r2SCAN+rVV10 gives YGaTe₂ [P2₁/m, #11] a volume per atom of 27 Å³ per atom.
optB86b-vdW predicts that NaCu₂Te₂ [P3̄m1, #164] has a volume per atom of 23 Å³ per atom.
Experiment gives SmRh (Pm-3m) a volume of 20.78 Å³/atom (diffraction). DFT-r2SCAN gives SmRh [Pm3̄m, #221] a volume per atom of 21 Å³ per atom.
DFT-r2SCAN predicts that Ti₆RhGa₅ [Immm, #71] has a volume per atom of 15 Å³ per atom.
DFT-r2SCAN gives RbThF₅ [P2₁/c, #14] a volume per atom of 16 Å³ per atom.
DFT-r2SCAN predicts that MgMnTe₂ [P4̄m2, #115] has a volume per atom of 33 Å³ per atom.
When Rb4SnO4 (P-1) is measured, the volume is 22.45 Å³/atom (293 K, diffraction). DFT-r2SCAN predicts that Rb₄SnO₄ [P1̄, #2] has a volume per atom of 23 Å³ per atom.
DFT-r2SCAN gives LiBa₂RuO₆ [Fm3̄m, #225] a volume per atom of 13 Å³ per atom.
When Ag (P63/mmc) is measured, the volume is 17.81 Å³/atom (diffraction). DFT-r2SCAN gives 2H-Ag a volume per atom of 17 Å³ per atom.
DFT-r2SCAN predicts that GdScGe [I4/mmm] has a volume per atom of 24 Å³ per atom.
Measurements on K2WO4 (C2/m) find a volume of 18.36 Å³/atom (diffraction). r2SCAN+rVV10 predicts that K₂WO₄ [C2/m, #12] has a volume per atom of 18 Å³ per atom.
Experimentally, PtBi (P63/mmc) has a volume of 22.13 Å³/atom (diffraction). DFT-r2SCAN gives NiAs-type PtBi [P63/mmc] a volume per atom of 23 Å³ per atom.